Simulation summary

| Formula | Symmetry | Case | experiment | Functional | Remark | Result |
|---|---|---|---|---|---|---|
| Mo1 S3 Se1 W1 | #156 | - | - | PBE+D3(BJ) | - | formation enthalpy -0.88 eV atom⁻¹ |
| alpha-GeSe | Pnma | - | - | revTPSS | doubtful: it includes the strain energy of another functional's geometry | E − E_rocksalt -21.41 meV atom⁻¹ |
| As1 Cu1 Fe1 O4 | #62 | - | - | PBE+U | - | average volume per atom 12.5 Å³ per atom |
| CsCl-type LiAg | Pm-3m | +2% uniaxial strain along [110] | - | r2SCAN+D4 | - | average DOS within approximately ±0.2 eV of the Fermi level 0.278 states/eV per atom; E_strain 0.958 meV atom⁻¹; uniaxial stress (tension positive) 0.984 GPa |
| Ta2S5 | Pmmn | - | - | PBE | - | computed band gap 1.10 eV |
| Ni1 Ti2 | #227 | ε_[001] = +2.4%, uniaxial | - | MEAM (force field) | - | E_strain 3.314 meV atom⁻¹; uniaxial stress (tension positive) 2.946 GPa |
| Bi1 K2 O6 Ta1 | #6 | in the unit cell of K₂TaNbO₆ | - | r²SCAN | - | computed band gap 0.00 eV |
| platinum disulphide (PtS₂) | #164 | +2% isotropic strain within the (0001) plane | unstrained PtS2 (CdI2 type, P-3m1): a = 3.544, c = 5.029 Å; unstrained PtS2 (P-3m1): density 7.66 g/cm³ (298 K) | PBE+D3(BJ) | - | lattice parameter a 3.655 Å; length of lattice vector c 4.518 Å; ρ 8.235 g cm⁻³; mean nearest-neighbour (NN) spacing 2.413 Å; shortest S–X distance (X in the first shell) 2.413 Å; longest S bond length in the first coordination shell 2.413 Å |
| MgO | Fm-3m | - | shear modulus 129.4 GPa (periclase), Young's modulus 303.4 GPa (ceramic), C11 297.1 GPa (rock salt, single crystal, 293 K), C12 95.1 GPa (rock salt, single crystal, 300 K, Brillouin light scattering with XRD), C44 148 GPa (single crystal, 298 K, adiabatic) | PBE+U | - | Hill-averaged shear modulus G_H 118.5 GPa; VRH Young's modulus 281.8 GPa; C11 272.4 GPa; C12 90.54 GPa; C44 141.4 GPa |
| Al1 O4 Sc1 Zn1 | #74 | in the unit cell of ZnGaAlO₄ | - | HSE06 | - | computed band gap 5.71 eV |
| In3AlSb4 | Cm | Cm order with 33% unlike pairs | - | PBE0 | doubtful: the k-mesh, or the interpolation on it, may be too coarse | computed band gap 1.19 eV |
| cubic perovskite barium zirconium oxide | - | (111) plane strained biaxially by +2%, remaining dimensions unchanged | - | PBE | - | mean nearest-neighbour (NN) spacing 2.316 Å; shortest O–X distance (X in the first shell) 2.142 Å; longest O bond length in the first coordination shell 2.142 Å |
| O5 Ti1 W1 | #31 | +0.5% isotropic strain within the (001) plane | - | MACE-MPA-0 (machine-learned potential) | - | average volume per atom 13.8 Å³ per atom |
| O1 Zr3 | #155 | - | - | PBEsol | - | average DOS within approximately ±0.4 eV of the Fermi level 0.636 states/eV per atom |
| alpha-disodium disulfide | - | +3% axial strain along [112̄0] at fixed cross-section | - | PBE | - | reciprocal of the direction-averaged inverse hole effective mass 1.027 m_0 |
| WGeSi | Cmcm | +1% biaxial strain in the (010) plane | - | PBE | - | average volume per atom 14.8 Å³ per atom |
| Mo1 S1 Te1 | - | two-dimensional crystal | - | rev-vdW-DF2 | - | computed band gap 1.01 eV |
| O8 Pb1 Si1 Ti2 | #156 | under 1 GPa | - | LDA | - | computed E_g^dir 2.273 eV |
| C7 Ge1 Si8 | #6 | ε_[001] = +2.25%, uniaxial | - | PBE | - | lattice parameter a 7.612 Å; lattice constant b 3.142 Å; length of lattice vector c 7.841 Å; ρ 3.382 g cm⁻³; mean nearest-neighbour (NN) spacing 1.929 Å; shortest C–X distance (X in the first shell) 1.875 Å |
| C2 Hf1 Si2 Sn1 | #156 | - | - | MACE-MPA-0 (machine-learned potential) | - | minimum optical phonon frequency ω_min at the Γ point (imaginary modes negative) -70.46 cm⁻¹ |
| O1 Se1 Tl1 Y1 | #25 | (010) plane strained biaxially by +1.6%, remaining dimensions unchanged | - | PET-MAD-S 1.6 (machine-learned potential) | doubtful: it relaxed to a cell whose proportions differ from the given one's by over 8% | E_strain 4.160 meV atom⁻¹; mean biaxial stress (tension positive) 1.333 GPa |
| Fe3 Mn4 Pd3 Pt2 | #10 | - | - | PET-OMat-S (machine-learned potential) | not the ground state | bulk elastic modulus 108 GPa |
| Bi1 Sb1 Se1 Te2 | #160 | +1.5% isotropic strain within the (0001) plane | - | PBE+D3(BJ) | - | lattice parameter a 4.306 Å; length of lattice vector c 29.03 Å; ρ 7.107 g cm⁻³; mean nearest-neighbour (NN) spacing 3.031 Å; shortest Bi–X distance (X in the first shell) 3.057 Å; longest Bi bond length in the first coordination shell 3.081 Å |
| Au1 Ir1 | #221 | - | - | BLYP | doubtful | mean Fermi velocity ⟨v_F⟩ 3.258 10⁵ m/s |